Simulation summary

Crystal & Symmetry & Case & Theory & Remark & Result & measured \\
\hline
RuVN$_2$ (ruthenium vanadium nitride) & No. 187 & on the lattice of TaVN2 & DFT (r2SCAN) & - & resistivity times mean free path, ρλ (in the basal plane) 8.233 10⁻¹⁶ Ω m²; resistivity times mean free path, ρλ (along c) 6.703 10⁻¹⁶ Ω m² & - \\
damiaoite (In$_2$Pt) & - & - & PET-OMat-S (machine-learned potential) & - & formation energy -0.49 eV/atom & - \\
Au2Bi & Fd-3m & - & rSCAN & doubtful: it includes the strain energy of another functional's geometry & formation energy 0.02 eV/atom & - \\
rock-salt CsCl & No. 225 & - & DFT (r2SCAN) & - & volume 42.9 Å³/atom & volume = 43.24 Å³/atom (diffraction) \\
Au2AgSn & P-6m2 & - & DFT-PBEsol & - & density of states within about 0.2 eV of the Fermi level 0.501 states/eV per atom; mean Fermi velocity 7.688 10⁵ m/s; elastic constant C11 88.56 GPa; elastic constant C12 102.0 GPa; elastic constant C13 87.75 GPa; elastic constant C33 152.6 GPa & - \\
Ti-Ni-Sn compound TiNi$_2$Sn & No. 225 & at 2 GPa & DFT-PBEsol & without LO-TO splitting & highest zone-center phonon frequency 222 cm-1 & - \\
PbNb$_2$O$_6$ (lead niobium oxide) & No. 162 & - & PET-MAD-S 1.6 (machine-learned potential) & - & bulk modulus 100 GPa & - \\
NaCl-type YS & - & - & DFT-PBEsol & - & lattice constant a 5.458 Å; density 4.942 g/cm³; mean distance to the nearest neighbour 2.729 Å; mean distance from Y to its 6 nearest neighbours 2.729 Å & a = 5.493 Å (NaCl type, 298 K), density = 4.95 g/cm³ (cubic, theoretical density) \\